{"formula": "CmPd3", "sg": "Pm-3m", "xc": "HSEsol", "calculated band gap [eV]": 0.0}
{"formula": "SbGaCl6", "sg": "C2", "xc": "rev-vdW-DF2", "calculated band gap [eV]": 2.6}
{"formula": "C3H6N10O3", "sg": "P1", "xc": "DD-r²SCANH", "calculated band gap [eV]": 3.4}
{"formula": "Lu6TeO12", "sg": "R-3", "xc": "HSE", "calculated band gap [eV]": 4.5}
{"formula": "MoHf2SiC4", "sg": "P3m1", "case": "P3m1 ordered phase, 20% dissimilar pairs", "xc": "PBEsol+DMFT", "calculated band gap [eV]": 0.0}
{"formula": "Ca2Ir2Pb", "sg": "Immm", "case": "on the lattice of Ca2Ir2Al", "xc": "GGA-PBEsol", "calculated band gap [eV]": 0.0}
{"formula": "HgHF", "sg": "P4/nmm", "xc": "GAM", "calculated band gap [eV]": 0.0}
{"formula": "Ag2LiSbCl6", "sg": "R3", "xc": "HSE", "calculated band gap [eV]": 4.0}
{"formula": "nickel germanide", "sg": "P213", "case": "uniaxial strain ε = +2% along [111]", "xc": "OFR2", "calculated band gap [eV]": 0.0}
{"formula": "Al7P2As4Sb", "sg": "R3m", "case": "at a pressure of 4 GPa", "xc": "HSE", "calculated band gap [eV]": 0.7}
{"formula": "intermetallic NiPd2Fe", "sg": "P4/mmm", "xc": "GGA-PBEsol", "calculated band gap [eV]": 0.0}
{"formula": "Zr3SnSe6Te2", "sg": "P3m1", "case": "at a pressure of 4.5 GPa", "xc": "LDA+SOC", "calculated band gap [eV]": 0.0}
{"formula": "CSe2", "sg": "Cmce", "case": "at 3 GPa", "xc": "r²SCAN+D3(BJ)", "calculated band gap [eV]": 1.4}
{"formula": "Ti3N2O", "sg": "C2/m", "xc": "GGA-PBEsol", "calculated band gap [eV]": 0.0}
{"formula": "yttrium indium hafnium oxide YInHf2O7", "sg": "Imma", "case": "cell parameters taken from YInIr2O7", "xc": "r²SCAN", "calculated band gap [eV]": 2.0}
{"formula": "magnesium metagermanate", "sg": "P21/m", "case": "uniaxial strain ε = +1.5% along [010]", "xc": "LMBJ", "calculated band gap [eV]": 5.7, "measured": "unstrained MgGeO3 (Pbca): optical gap 5.68 eV (polycrystal, 295 K, diffuse reflectance)"}